Computed values

We ran DD-r²SCANH on a neutral Y-site vacancy (V_{Y}) (site 3 of 3) in diyttrium triselenide in C2/m, #12 (30-atom supercell) (remark: doubtful) and found that its calculated largest spacing between adjacent energy levels near the Fermi level is 1.325 eV.
When a neutral Sn self-interstitial (Snᵢ) in SnCuSbSe₃ in P2₁/m, #11 (24-atom supercell) is calculated with HSE06 hybrid DFT, the calculated largest spacing between adjacent energy levels near the Fermi level is 0.271 eV and the calculated ε(lowest unoccupied) − ε(highest occupied) is 0.000 eV.
We ran HSE06 hybrid DFT on HgTlAsS₃ in Cmce, #64 and found that its calculated largest spacing between adjacent energy levels near the Fermi level is 2.425 eV and its calculated ε(lowest unoccupied) − ε(highest occupied) is 2.425 eV.
When yttrium replacing radium in rock-salt radium oxide (sublattice concentration 1/16) is calculated with r2SCAN meta-GGA (remark: doubtful: the moment doesn't fit the electron count, so bands are partly filled on this k-mesh), the calculated largest spacing between adjacent energy levels near the Fermi level is 2.201 eV and the calculated ε(lowest unoccupied) − ε(highest occupied) is 0.000 eV.
We ran AM05 on Cd substituting for Al (Cd_{Al}) in AlYGeO₅ in Pbam, #55 (sublattice concentration 1/4) and found that its calculated largest spacing between adjacent energy levels near the Fermi level is 2.950 eV and its calculated ε(lowest unoccupied) − ε(highest occupied) is 0.000 eV.
When Se substituting for O (Se_{O}) (next to 1 Ti and 3 Zn) in tetragonal dizinc titanate (sublattice concentration 1/16) is calculated with DD-PBE0, the calculated largest spacing between adjacent energy levels near the Fermi level is 3.284 eV and the calculated ε(lowest unoccupied) − ε(highest occupied) is 3.284 eV. Experiment gives undoped Zn2TiO4 (cubic inverse spinel, Fd-3m) an optical gap of 3.56 eV (direct Tauc plot, phase assigned within multiphase powder, diffuse reflectance Tauc plot).
We ran HSE06 hybrid DFT on In substituting for Si (In_{Si}) in Ge₅Si in P2₁, #4 (sublattice concentration 1/4) and found that its calculated largest spacing between adjacent energy levels near the Fermi level is 0.638 eV and its calculated ε(lowest unoccupied) − ε(highest occupied) is 0.000 eV.
When In substituting for Ca (site 1 of 3) in Ca5MgS6 in C2/m (20% In) is calculated with mBJ, the calculated largest spacing between adjacent energy levels near the Fermi level is 2.025 eV and the calculated ε(lowest unoccupied) − ε(highest occupied) is 0.255 eV.
We ran DD-r²SCANH on WMg₂O₅ in Cmcm, #63 and found that its calculated largest spacing between adjacent energy levels near the Fermi level is 5.118 eV and its calculated ε(lowest unoccupied) − ε(highest occupied) is 5.118 eV.
When Y substituting for La (Y_{La}) (site 2 of 2) in GaLa₅Te₈ in I4̄, #82 (sublattice concentration 1/10) is calculated with optB88-vdW, the calculated largest spacing between adjacent energy levels near the Fermi level is 1.053 eV and the calculated ε(lowest unoccupied) − ε(highest occupied) is 1.053 eV.
When Ni substituting for Li (Ni_{Li}) in LiH₃NI in P2₁, #4 (sublattice concentration 1/12) is calculated with HSE06+D3, the calculated largest spacing between adjacent energy levels near the Fermi level is 3.105 eV, the calculated ε(lowest unoccupied) − ε(highest occupied) is 3.105 eV, the total spin magnetic moment of the cell is 1 Bohr magnetons and the max. atomic spin moment m_s is 0.935 Bohr magnetons.
We ran r2SCAN meta-GGA on O substituting for F (O_{F}) (2-fold site) in Zn₂SiF₈ in C2/m, #12 (sublattice concentration 1/24) and found that its calculated largest spacing between adjacent energy levels near the Fermi level is 3.370 eV and its calculated ε(lowest unoccupied) − ε(highest occupied) is 1.443 eV.
We ran r²SCANh on a neutral Se vacancy (site 2 of 3) in Al2Se3 in P3m1 (45-atom cell) and found that its calculated largest spacing between adjacent energy levels near the Fermi level is 1.608 eV and its calculated ε(lowest unoccupied) − ε(highest occupied) is 1.608 eV. Measurements on undoped Al2Se3 (defect wurtzite, P63mc) find a band gap of 3.1 eV (300 K).
We ran HSE06 hybrid DFT on Se substituting for Cu in CuMoO4-III in P-1 (1 in 4) (remark: not the ground state; doubtful) and found that its calculated largest spacing between adjacent energy levels near the Fermi level is 0.781 eV.
When a neutral Ca self-interstitial (Caᵢ) in MnCa₂Br₆ in P3̄1m, #162 (27-atom supercell) is calculated with HSE06 hybrid DFT, the calculated largest spacing between adjacent energy levels near the Fermi level is 2.670 eV, the total spin magnetic moment of the cell is 13 Bohr magnetons and the max. atomic spin moment m_s is 4.578 Bohr magnetons.
When Mo substituting for Cr (Mo_{Cr}) in CrLiKO₄ in I4̄, #82 (sublattice concentration 1/4) is calculated with DFT (PBEsol), the calculated largest spacing between adjacent energy levels near the Fermi level is 3.128 eV and the calculated ε(lowest unoccupied) − ε(highest occupied) is 3.128 eV.
We ran PBE0 on ScCsS₂ in R3m, #160 and found that its calculated largest spacing between adjacent energy levels near the Fermi level is 3.433 eV and its calculated ε(lowest unoccupied) − ε(highest occupied) is 3.433 eV.
We ran r2SCAN meta-GGA on Cd substituting for Tl (Cd_{Tl}) in Tl₂BaS₂ in R3̄m, #166 (sublattice concentration 1/14) and found that its calculated largest spacing between adjacent energy levels near the Fermi level is 0.875 eV and its calculated ε(lowest unoccupied) − ε(highest occupied) is 0.431 eV.
When a neutral O-site vacancy (V_{O}) (site 4 of 5) in FeZnPO₅ in P1̄, #2 (32-atom supercell) is calculated with HSE06 hybrid DFT, the calculated largest spacing between adjacent energy levels near the Fermi level is 2.149 eV, the calculated ε(lowest unoccupied) − ε(highest occupied) is 2.149 eV, the total spin magnetic moment of the cell is 0.000 Bohr magnetons and the max. atomic spin moment m_s is 4.095 Bohr magnetons.
We ran DD-r²SCANH on PdLuLiGe in F4̄3m, #216 and found that its calculated largest spacing between adjacent energy levels near the Fermi level is 0.590 eV and its calculated ε(lowest unoccupied) − ε(highest occupied) is 0.590 eV.
When N substituting for S (N_{S}) in Cu₃LaS₃ in R3̄, #148 (sublattice concentration 1/12) is calculated with HSE06 hybrid DFT, the calculated largest spacing between adjacent energy levels near the Fermi level is 2.049 eV and the calculated ε(lowest unoccupied) − ε(highest occupied) is 0.000 eV.
We ran HSE06 hybrid DFT on As substituting for O (next to 2 Mo and 1 Zn) in Zn2Mo3O8 in P63mc (1 in 16) (remark: doubtful: the cells may differ in a second way, such as a distortion that only some of them made, so their differences needn't come from the stated change) and found that its calculated largest spacing between adjacent energy levels near the Fermi level is 0.724 eV. Experiment gives undoped Zn2Mo3O8 (polar hexagonal A2Mo3O8 (kamiokite type), P63mc) a band gap of 1.75 eV (single crystal, optical transmittance).
When Se substituting for Te (next to 2 Be and 2 Zn) in BeZn3Te4 in P-4m2 (1 in 16) is calculated with HSE06 hybrid DFT, the calculated largest spacing between adjacent energy levels near the Fermi level is 2.503 eV and the calculated ε(lowest unoccupied) − ε(highest occupied) is 2.503 eV.
We ran CAM-B3LYP on P substituting for As (P_{As}) (next to 2 B) in GaInBAs₃ in Imm2, #44 (sublattice concentration 1/15) and found that its calculated largest spacing between adjacent energy levels near the Fermi level is 3.274 eV and its calculated ε(lowest unoccupied) − ε(highest occupied) is 3.274 eV.